Q: What does r²SCAN give for Pb substituting for Nb (site 1 of 3) in HfTa2Nb3N6 (Pm) (1 in 6)?
A: The mean density of states in a window of roughly ±0.4 eV centred on E_F is 0.278 states/eV per atom.

Q: What does GGA-PBE give for Cs3OCl (P63/mmc)?
A: The volume is 38.8 A^3/atom.
Measurements on Cs3OCl (Pnma) find a volume of 34.30 Å³/atom (diffraction).

Q: What does HSE06@PBE give for a sheet of Sn2GeZnO4 (Pm) (1 layer)?
A: The calculated E_g (direct) is 3.287 eV.

Q: What does TPSS give for Na4K4Si3GeAs8 (C2) (remark: doubtful)?
A: The hole effective mass m_h* harmonically averaged over directions is 1.351 m₀.

Q: What does GGA-PBEsol give for a neutral vacant S site (Va_S) in a sheet of HfWSTe3 (supercell of 36 atoms)?
A: The distance between the outermost atomic planes is 4.031 Å, the average outward displacement of the defect's nearest neighbors is -0.083 Å and the maximum host-atom displacement is 0.180 Å.

Task: estimate the rSCAN result for a neutral vacant Ge site (Va_Ge) in GeSi7 (I-42m) (supercell of 32 atoms).
Answer: calculated ε(lowest unoccupied) − ε(highest occupied) 0.000 eV

Q: What does HSE03 give for Zn3BeS3Se (11-20) (P3m1) (7.5 Å slab)?
A: The calculated band gap is 3.62 eV.

Q: What does vdW-DF give for a neutral Ge vacancy (6-fold site) in SnGeSiN4 (Cm) (28-atom cell)?
A: The total spin moment per cell is 3.999 Bohr magnetons and the largest on-site spin moment is 0.529 Bohr magnetons.

Q: What does rev-vdW-DF2 give for a neutral vacant Se site (Va_Se) (site 1 of 5) in Pt3TeSe5 (P3m1) (supercell of 36 atoms)?
A: The mean density of states in a window of roughly ±0.4 eV centred on E_F is 0.312 states/eV per atom.

Task: estimate the MACE-MPA-0 (machine-learned potential) result for CoPtOSe (11-20) (R3m) (4.7 Å slab).
Answer: γ_surf 0.34 J m-2

Q: What does PET-OMAD-S (machine-learned potential) give for Bi4Sb3As (R3m)?
A: The K_0 is 40 GPa.

Q: What does GGA-PBEsol give for MoTiCN (P3m1)?
A: The mean density of states in a window of roughly ±0.4 eV centred on E_F is 0.359 states/eV per atom.

Q: What does GGA-PBEsol give for WGeSi (I4mm)?
A: The mean density of states in a window of roughly ±0.2 eV centred on E_F is 0.158 states/eV per atom, the average electron speed at the Fermi level is 5.020 10⁵ m/s, the shear modulus (VRH average) is 167.5 GPa, the Hill-averaged Young's modulus is 397.9 GPa, the elastic stiffness c11 is 385.6 GPa and the elastic stiffness c12 is 137.2 GPa.

Q: What does HSE give for InAl3N4 (P3m1)?
A: The calculated largest E_g near the Fermi energy is 2.618 eV and the calculated ε(lowest unoccupied) − ε(highest occupied) is 2.618 eV.

Q: What does GGA-PBEsol give for Si incorporated on the Ga sublattice (Si_Ga) in GaIn3N4 (Pm) (on 1 of 4 sublattice sites)?
A: The lattice parameter a is 5.577 Å, the b-axis length is 3.418 Å, the c-axis lattice parameter is 5.969 Å, the ⟨d_NN⟩ (dopant site, 4-fold coordination) is 1.805 Å and the change in cell volume per atom is -0.691 %.

Task: estimate the PBEsol+D3(BJ)-ATM result for a 2D sheet of GaTlTeS (R3m) (2-layer-thick film).
Answer: cleavage energy 0.50 J m-2